MgGaSi (space group P4/nmm) / r2SCAN / atomic volume: 19 Å^3/atom
rock-salt ZrP / r2SCAN / atomic volume: 19 Å^3/atom; vs measured: volume 18.30 Å³/atom (diffraction)
Cu3PoS3Cl (space group R3m) / HSE06 / atomic volume: 21 Å^3/atom
Ba2Ti2SiO8 (space group Cm) / r2SCAN / atomic volume: 16 Å^3/atom
cubic Ca3CTe (space group Pm-3m) / r2SCAN+rVV10 / atomic volume: 25 Å^3/atom
cubic Ga2O3 (space group Ia-3) / r2SCAN / atomic volume: 10 Å^3/atom; vs measured: Ga2O3 (C2/m): volume 10.44 Å³/atom (273 K, diffraction)
monoclinic Cs3H(SH)2 (space group C2/m) / r2SCAN+rVV10 / atomic volume: 26 Å^3/atom
rhombohedral Ti2B2N (space group R-3m) / r2SCAN / atomic volume: 9 Å^3/atom
cubic KInH3 (space group Pm-3m) / PBEsol / atomic volume: 15 Å^3/atom
tetragonal Ca3Zn2As2H4 (space group I4/mmm) / r2SCAN / atomic volume: 16 Å^3/atom
trigonal Rb2LiRhBr6 (space group P-3m1) / r2SCAN+rVV10 / atomic volume: 29 Å^3/atom
Ba4PtSe3 (space group R-3m) / r2SCAN+rVV10 / atomic volume: 35 Å^3/atom
tetragonal Nb4NiB (space group P4/mcc) / r2SCAN+rVV10 / atomic volume: 15 Å^3/atom
Sc2RuIn (space group Fm-3m) / r2SCAN / atomic volume: 19 Å^3/atom; vs measured: Sc2RuIn (P4/mmm): volume 19.23 Å³/atom (293 K, diffraction)
KBiTi2O6 (space group R3) / HSE06 / atomic volume: 15 Å^3/atom
monoclinic CuScAlO4 (space group Cm) / r2SCAN / atomic volume: 11 Å^3/atom
orthorhombic SrZn2 (space group Imma) / r2SCAN / atomic volume: 23 Å^3/atom; vs measured: volume 24.28 Å³/atom (diffraction)
orthorhombic ordered K0.5Na1.5BeI4 (space group Pmc21) / r2SCAN+rVV10 / atomic volume: 37 Å^3/atom
hexagonal Cs6PtTe2 (space group P-62m) / r2SCAN+rVV10 / atomic volume: 46 Å^3/atom
rhombohedral SnP2S6 (space group R3) / HSE06+D3 / atomic volume: 21 Å^3/atom
orthorhombic BaNiO2 (space group Cmcm) / r2SCAN / atomic volume: 17 Å^3/atom; vs measured: volume 15.58 Å³/atom (diffraction)
rhombohedral LiAgNb2O6 (space group R3) / r2SCAN+rVV10 / atomic volume: 12 Å^3/atom
tetragonal AgLuTe2 (space group P-421m) / r2SCAN / atomic volume: 29 Å^3/atom
hexagonal TlGaBi (space group P63/mmc) / r2SCAN / atomic volume: 27 Å^3/atom
rhombohedral KCd4P3 (space group R-3m) / r2SCAN / atomic volume: 25 Å^3/atom; vs measured: volume 24.20 Å³/atom (200 K, diffraction)
orthorhombic CsP2ON3 (space group Ima2) / r2SCAN / atomic volume: 14 Å^3/atom
rhombohedral Tl3TmU3O12 (space group R-3m) / r2SCAN / atomic volume: 16 Å^3/atom
tetragonal Zr2Al (space group I4/mcm) / r2SCAN / atomic volume: 21 Å^3/atom
CoIrIn2 (space group Fm-3m) / PBEsol / atomic volume: 16 Å^3/atom
orthorhombic PdAg4Cd2In2 (space group Fmmm) / r2SCAN / atomic volume: 19 Å^3/atom
orthorhombic BeHI (space group Cmc21) / r2SCAN+rVV10 / atomic volume: 20 Å^3/atom
MgPd6GaB (space group F-43m) / r2SCAN / atomic volume: 14 Å^3/atom